Task: estimate the PBE0@PBE result for yttrium sesquioxide (P21/m, No. 11).
Answer: calculated bandgap 5.34 eV
Experimentally, Y2O3 (Ia-3) has a band gap of 5.8 eV.

Q: What does DFT (PBEsol) give for BaIn2 (P4/nmm) (-3% uniaxial strain along [110]) (remark: doubtful)?
A: The ΔE vs. the undeformed cell is 3.537 meV/atom.

Q: What does HSE06@PBE give for a nanosheet of BiSnSbTe4?
A: The electron affinity is 4.21 eV.

Task: estimate the DFT (PBE) result for Ga2CdZn2GeO8 (Cm, No. 8) (uniaxial strain ε = -0.5% along [010]).
Answer: electron effective mass m* 0.16 m_e

Task: estimate the hybrid DFT (HSE06) result for SnPbSc2O6 (R-3, No. 148).
Answer: calculated lowest direct band-gap energy E_dir 4.565 eV

Task: estimate the GFN1-xTB (tight binding) result for 2H-carborundum (uniaxial strain ε = -0.5% along [0001]).
Answer: V/N 11.3 Å^3/atom
Experiment gives unstrained SiC (P63mc) a volume of 10.34 Å³/atom (diffraction).

Task: estimate the rev-vdW-DF2 result for AlLaSi (I41md, No. 109).
Answer: formation energy from the elements -0.70 eV/atom

Task: estimate the DFT (PBE) result for aluminium antimonide (biaxially strained by -3.6% in the (001) plane, cell otherwise fixed).
Answer: frequency of the lowest Γ-point optical mode (negative values denote imaginary frequencies) 328.8 cm-1

Q: What does PET-OMAD-S (machine-learned potential) give for LiPtO6Cl (P312)?
A: The frequency of the lowest Γ-point optical mode (negative values denote imaginary frequencies) is 104.8 cm-1.

Task: estimate the MACE-MPA-0 (machine-learned potential) result for NiPtPd2Fe4 (C2/m, No. 12).
Answer: V/N 13.4 Å^3/atom

Q: What does DFT (PBE) give for NaRbHI (P4mm, No. 99) (+2% strain along the [001] axis, no transverse cell relaxation)?
A: The ΔE vs. the undeformed cell is 0.927 meV/atom and the σ (uniaxial, tension positive) is 0.439 GPa.

Task: estimate the DFT (PBEsol) result for Zr3SiO8 (Pmm2, No. 25) (same cell size and shape as Zr3TiO8).
Answer: average nearest-neighbor distance 1.917 Å and ⟨dNN⟩ (Si site, 4-fold coordination) 1.813 Å

Task: estimate the DFT (LDA) result for In2TeSe (P63mc, No. 186).
Answer: V/N 30.5 Å^3/atom

Q: What does LAK give for La2PbZrO6 (R32)?
A: The calculated bandgap is 2.11 eV.

Task: estimate the PET-OMAD-S (machine-learned potential) result for CdSnSSe (R3m, No. 160).
Answer: formation energy from the elements -0.48 eV/atom

Task: estimate the DFT (LDA) result for Zn4CdS5 (I-4m2, No. 119).
Answer: C13 69.03 GPa, C33 111.5 GPa, C44 43.31 GPa, ν_VRH 0.327, polycrystalline longitudinal sound velocity 5.262 km/s and vt (polycrystal) 2.667 km/s

Q: What does DFT (PBE) give for ZnMg4O5 (I4/mmm, No. 139)?
A: The calculated lowest direct band-gap energy E_dir is 3.465 eV.

Q: What does r2SCAN+rVV10 give for divanadium pentoxide (P-1, No. 2)?
A: The calculated bandgap is 2.12 eV.
In experiments on V2O5 (orthorhombic layered (Pmmn)), the optical gap is 2.3 eV (single crystal, 300 K, transmission EELS).

Q: What does DFT (PBEsol) give for aluminum orthotantalate (Cmc21, No. 36)?
A: The formation energy from the elements is -2.77 eV/atom.

Task: estimate the rev-vdW-DF2 result for boron nitride (Fmm2, No. 42) (at 2 GPa) (remark: without LO-TO splitting).
Answer: top zone-centre optical mode 1352 cm-1
Experiment gives BN (hexagonal layered (h-BN), P63/mmc) at ambient pressure a highest zone-centre phonon of 1365 cm⁻¹ (powder, Raman spectroscopy).

Task: estimate the WC+SOC result for NbZrN2 (P-6m2, No. 187) ((0001) in-plane biaxial strain of +1%).
Answer: density of electronic states g(E) within roughly 0.2 eV on either side of the Fermi level 0.418 states/eV per atom and mean Fermi speed 4.145 10⁵ m/s

Task: estimate the DFT (PBE) result for SnHf2SiO8 (P2).
Answer: unit-cell parameter a 4.714 Å, length of lattice vector b 5.577 Å, c lattice constant 5.090 Å, ρ 7.850 g/cm³, average nearest-neighbor distance 1.917 Å and β (conventional cell) 92.82 degrees

Task: estimate the DFT (PBEsol) result for TiNb2HfO8 (Cmm2, No. 35) ((010) in-plane biaxial strain of +1.5%).
Answer: total magnetic moment per atom 0.15 Bohr magnetons per atom

Q: What does MACE-MPA-0 (machine-learned potential) give for Al2CuNi3 (P-6m2, No. 187)?
A: The formation energy from the elements is -0.41 eV/atom.

Q: What does DFT (PBE) give for grattarolaite (Fe3PO7) (R3m) (+2.4% biaxial strain in the (0001) plane) (remark: not the ground state; doubtful)?
A: The hole effective mass mh* harmonically averaged over directions is 2.470 m_e and the ΔE vs. the undeformed cell is 6.712 meV/atom.

Q: What does WC give for cubic Laves phase Cr2Nb (biaxially strained by +3% in the (001) plane, cell otherwise fixed)?
A: The density of electronic states g(E) within roughly 0.2 eV on either side of the Fermi level is 1.150 states/eV per atom.

Task: estimate the DFT (PBE) result for SnCd4S3Te2 (I4mm, No. 107) (at 1.5 GPa).
Answer: density of electronic states g(E) within roughly 0.2 eV on either side of the Fermi level 0.167 states/eV per atom

Task: estimate the PBE0@PBE result for ZnCdS2 (P3m1, No. 156) ((10-10) in-plane biaxial strain of -2.4%).
Answer: calculated bandgap 2.94 eV

Task: estimate the DFT (LDA) result for scandium monoselenide (Fm-3m, No. 225) (same cell size and shape as ScS).
Answer: density of electronic states g(E) within roughly 0.2 eV on either side of the Fermi level 0.451 states/eV per atom, mean Fermi speed 8.106 10⁵ m/s, Voigt–Reuss–Hill shear modulus 72.19 GPa, VRH-averaged elastic modulus E 190.3 GPa, C11 438.2 GPa and C12 42.29 GPa

Task: estimate the vdW-DF2 result for B1 lead monoselenide (at 1 GPa).
Answer: V/N 32.6 Å^3/atom
In the lab, PbSe (Fm-3m) at ambient pressure shows a volume of 28.67 Å³/atom (298 K, diffraction).

Task: estimate the DFT (LDA) result for B2 VRu.
Answer: C44 109.4 GPa, ν_VRH 0.367, polycrystalline longitudinal sound velocity 6.378 km/s, vt (polycrystal) 2.922 km/s and elastic Debye temperature θD 418.8 K

Task: estimate the DFT (PBE) result for rock-salt lead monosulfide (uniaxial strain ε = +1.5% along [110]).
Answer: ΔE vs. the undeformed cell 1.134 meV/atom and σ (uniaxial, tension positive) 0.923 GPa